Within DFT (PBEsol), Sr2CdO3 (I4/mmm) (at 16 GPa) is found to have a lattice constant a of 3.411 Å, a lattice constant c of 14.19 Å, a density of 6.750 g/cm³, a mean distance to the nearest neighbour of 2.301 Å, a shortest distance from Cd to its first shell of neighbours of 2.294 Å and a longest distance from Cd to its first shell of neighbours of 2.412 Å.
Within DFT (r2SCAN), V7Cr (I4/mmm) (biaxially strained by +1.5% in the (001) plane) is found to have a lattice constant a of 4.244 Å, a lattice constant c of 11.69 Å, a density of 6.445 g/cm³, a mean distance to the nearest neighbour of 2.566 Å, a shortest distance from Cr to its first shell of neighbours of 2.559 Å and a longest distance from Cr to its first shell of neighbours of 2.559 Å.
Within DFT (PBEsol), antiperovskite La3AlN (Pm-3m) is found to have a lattice constant a of 5.032 Å, a density of 5.966 g/cm³, a mean distance to the nearest neighbour of 2.724 Å and a mean distance from La to its 2 nearest neighbours of 2.516 Å. When it is measured, a = 5.09 Å (X-ray diffraction).
Within r²SCAN+D3(BJ), HfSnPt2Se8 (P2/m) (+2.4% uniaxial strain along [100]) is found to have a lattice constant a of 6.539 Å, a lattice constant b of 3.744 Å, a lattice constant c of 11.71 Å, a density of 7.641 g/cm³, a mean distance to the nearest neighbour of 2.562 Å and a shortest distance from Se to its first shell of neighbours of 2.518 Å.